DFT results

- GeSeTe, sheet, +1% biaxial strain in its plane: PBEsol+SOC density of states within about 0.2 eV of the Fermi energy 0.576 states/eV per atom
- tetragonal Mg$_{4}$ZrAg$_{5}$ [P4/mmm], (110) biaxial strain, ε$_{∥}$ = +1%, ε$_{⊥}$ = 0: PBEsol density of states within about 0.2 eV of the Fermi energy 0.479 states/eV per atom, ΔE vs. the undeformed cell 2.017 meV atom⁻¹, average in-plane normal stress (+ tensile, − compressive) 1.769 GPa
- hexagonal La$_{3}$Co$_{2}$NiSn$_{3}$ [P$\bar{6}$2m]: r2SCAN density of states within about 0.2 eV of the Fermi energy 0.643 states/eV per atom, Voigt–Reuss–Hill shear modulus 41.86 GPa, modulus of elasticity (Hill average) 108.4 GPa, C$_{11}$ 133.1 GPa, C$_{12}$ 57.12 GPa, C$_{13}$ 67.85 GPa
- BiFeO3 [R3m]: LDA density of states within about 0.2 eV of the Fermi energy 0.864 states/eV per atom, spin polarization near the Fermi level -62.25 %, largest on-site spin moment 3.172 μB; vs experimental value: BiFeO3 (rhombohedrally distorted perovskite, R3c): ordered moment = 4.11 μB (single crystal, for Fe)
- tetragonal TaW$_{5}$Mo$_{4}$ [P4/mmm], (001) biaxial strain, ε = +3%: PBEsol (remark: doubtful) density of states within about 0.2 eV of the Fermi energy 0.528 states/eV per atom
- Sc4ZrAg [P4/mmm], +2.4% biaxial strain in the (001) plane, other dimensions held: PBEsol density of states within about 0.2 eV of the Fermi energy 1.507 states/eV per atom, ΔE vs. the undeformed cell 11.13 meV atom⁻¹, average in-plane normal stress (+ tensile, − compressive) 3.225 GPa
- tetragonal ZrIr$_{6}$Al [P4/mmm], uniaxial strain ε = -2% along [001]: HSE06 density of states within about 0.2 eV of the Fermi energy 0.574 states/eV per atom, ΔE vs. the undeformed cell 4.544 meV atom⁻¹, uniaxial stress σ (positive in tension) -4.984 GPa
- monoclinic tungsten mononitride (WN) [C2/m]: PBEsol density of states within about 0.2 eV of the Fermi energy 0.201 states/eV per atom, average band velocity magnitude at E$_{F}$ 5.868 10⁵ m/s, ΔE relative to P63mc 127.4 meV atom⁻¹